δ-AuSn (space group P63/mmc), -4.5% biaxial strain in the (11-20) plane / GGA-PBEsol / D(E) averaged from about 0.2 eV below to about 0.2 eV above EF: 0.364 states/eV per atom / strain energy Es: 41.28 meV atom⁻¹ / direction-averaged in-plane stress σip (positive for tension): -6.566 GPa
tetragonal ordered Sn0.25Si0.25Ge0.5 (space group #122), +1% uniaxial deformation along [001] / PET-MAD-S 1.6 (machine-learned potential) (remark: without LO-TO splitting) / highest phonon wavenumber at q = 0 (without LO–TO splitting): 380 cm^-1
tetragonal ordered AlSb0.5As0.5 (space group #115) / PET-MAD-S 1.6 (machine-learned potential) (remark: without LO-TO splitting) / highest phonon wavenumber at q = 0 (without LO–TO splitting): 357 cm^-1
ilmenite TiFeO3 / PET-OMat-S (machine-learned potential) / ΔE (vs. Cmcm phase): -122.3 meV atom⁻¹
MgHg3Ge2Se8 (space group C2), -0.8% biaxial strain in the (001) plane / GGA-PBE / strain energy Es: 0.790 meV atom⁻¹ / direction-averaged in-plane stress σip (positive for tension): -0.515 GPa
orthorhombic PbSi3 (space group #42) / optB88-vdW (remark: doubtful) / D(E) averaged from about 0.2 eV below to about 0.2 eV above EF: 0.069 states/eV per atom
rhombohedral ordered Hf0.5Zr0.5C (space group #166) / GGA-PBE / a-axis lattice constant: 3.309 angstrom / unit cell dimension c: 16.20 angstrom / density: 9.525 g/cm3 / average nearest-neighbour interatomic distance: 2.334 angstrom
monoclinic Ga3SeS2 (space group #12), -0.8% equibiaxial strain in (010) / PBE+D3(BJ) / CBM effective mass: 0.16 m0
trigonal ordered Sc0.5In0.5N (space group #156) / LAK / ΔEf: -1.0 eV/atom
monoclinic ordered Ga0.25Al0.75N (space group #8), -1.5% equibiaxial strain in (001) / DFT-LDA / atomic volume: 10 Å3/atom
orthorhombic barium titanate (space group #38), (100) plane strained biaxially by +2.4%, remaining dimensions unchanged / HSE / calculated smallest direct gap: 4.696 eV [lab value: unstrained BaTiO3 (tetragonal, P4mm): smallest direct gap = 3.13 eV (single crystal, 298 K, from k^2 extrapolation, optical absorption edge)]
orthorhombic In6PNAs4 (space group #25), -2.4% equibiaxial strain in (001) / GGA-PBE / strain energy Es: 7.643 meV atom⁻¹ / direction-averaged in-plane stress σip (positive for tension): -1.963 GPa
tetragonal mercury gallium telluride (space group #82) / GGA-PBE / density: 5.989 g/cm3 / average nearest-neighbour interatomic distance: 2.704 angstrom / a-axis lattice constant: 6.263 angstrom / unit cell dimension c: 12.02 angstrom / average nearest-neighbor distance at the 4-coordinate Hg site: 2.877 angstrom [lab value: density = 6.42 g/cm³ (direct experimental density, not x-ray), a = 6.025 Å (tetragonal defect chalcopyrite type)]
tetragonal Zr2CN (space group #123), (100) plane strained biaxially by +3%, remaining dimensions unchanged / PET-MAD-S 1.6 (machine-learned potential) / lowest optical phonon frequency at Γ (imaginary shown as negative): 175.0 cm^-1
hexagonal gallium nitride (space group #187) / GFN1-xTB (tight binding) / total energy per atom referenced to the wurtzite (B4) structure: 589.6 meV atom⁻¹
orthorhombic HfTaCN (space group #31) / GGA-PBEsol / atomic volume: 12 Å3/atom
rhombohedral ordered AlP0.5Sb0.5 (space group #160) / r²SCAN (remark: doubtful: it includes the strain energy of another functional's geometry) / ΔEf: -0.4 eV/atom
TlGaTi2S6 (space group Pmm2), -1.5% uniaxial strain along [100], other dimensions held / GGA-PBEsol / strain energy Es: 2.069 meV atom⁻¹ / uniaxial stress (+ tensile, − compressive): -1.605 GPa
Si2CGe (space group P3m1), +3% biaxial strain in the (0001) plane / GFN1-xTB (tight binding) / D(E) averaged from about 0.2 eV below to about 0.2 eV above EF: 0.166 states/eV per atom / Fermi-surface average of vF: 2.604 10⁵ m/s / strain energy Es: 17.52 meV atom⁻¹ / direction-averaged in-plane stress σip (positive for tension): 5.025 GPa
rhombohedral Ag3Cu3Al2 (space group #166), -1.2% equibiaxial strain in (0001) / MACE-MPA-0 (machine-learned potential) / atomic volume: 15 Å3/atom
B8N6PAs (space group Pmm2) / PBE+D3(BJ) / lowest optical phonon frequency at Γ (imaginary shown as negative): -220.0 cm^-1
Pt2AgCu3 (space group Pm) / MACE-MPA-0 (machine-learned potential) / Hill shear modulus: 54.94 GPa / modulus of elasticity (Hill average): 148.4 GPa / Poisson's ratio (Hill): 0.350 / polycrystalline longitudinal sound velocity: 4.232 km/s / polycrystalline shear wave velocity: 2.031 km/s / θD from elastic constants: 280.1 K
B2 ruthenium aluminide (space group #221), +1% equibiaxial strain in (111) / GGA-PBEsol / a-axis lattice constant: 2.990 angstrom / density: 7.954 g/cm3 / average nearest-neighbour interatomic distance: 2.562 angstrom / distance from ruthenium to the closest atom in its first coordination shell: 2.562 angstrom / longest Ru–X distance (X = first-shell neighbor): 2.599 angstrom / perpendicular strain ε⊥ along the (111) normal: -0.614 % [lab value: unstrained RuAl (Pm-3m): a = 2.992 Å (quoted from Fleischer et al.); unstrained RuAl (B2, Pm-3m): density = 7.95 g/cm³]
rhombohedral ScInO3 (space group #155) / PET-OMAD-S (machine-learned potential) / atomic volume: 12 Å3/atom
alpha-SnSe (space group Pnma) / DFT-LDA (remark: doubtful) / CBM effective mass: 0.17 m0
rhombohedral MnBiFe2O6 (space group #146) / GGA-PBEsol (remark: not the ground state) / density: 6.941 g/cm3 / average nearest-neighbour interatomic distance: 1.967 angstrom / a-axis lattice constant: 5.248 angstrom / unit cell dimension c: 14.19 angstrom / average nearest-neighbor distance at the 6-coordinate Mn site: 1.930 angstrom
trigonal ordered MgS0.25Se0.5Te0.25 (space group #156) / MACE-MPA-0 (machine-learned potential) / atomic volume: 28 Å3/atom
trigonal Ge2SbGaTe5 (space group #156) / rev-vdW-DF2 / a-axis lattice constant: 4.194 angstrom / unit cell dimension c: 16.71 angstrom / density: 6.359 g/cm3 / average nearest-neighbour interatomic distance: 2.926 angstrom
rhombohedral CoCuAl2 (space group #160) / GGA-PBE / D(E) averaged from about 0.2 eV below to about 0.2 eV above EF: 0.748 states/eV per atom / Fermi-surface average of vF: 3.190 10⁵ m/s / degree of spin polarisation around EF: -46.77 % / maximum local spin moment: 1.030 μ_B
YPt2SnP (space group P4/nmm) / GGA-PBEsol / ΔEf: -0.9 eV/atom
Sc2O3 (space group R3m), -2.4% uniaxial strain along [11-20] / GGA-PBEsol / atomic volume: 12 Å3/atom [lab value: unstrained Sc2O3 (Ia-3): volume = 11.89 Å³/atom (296 K, diffraction)]
cubic VCoSi (space group #216), +2% uniaxial deformation along [001] / AM05 (remark: without LO-TO splitting) / highest phonon wavenumber at q = 0 (without LO–TO splitting): 381 cm^-1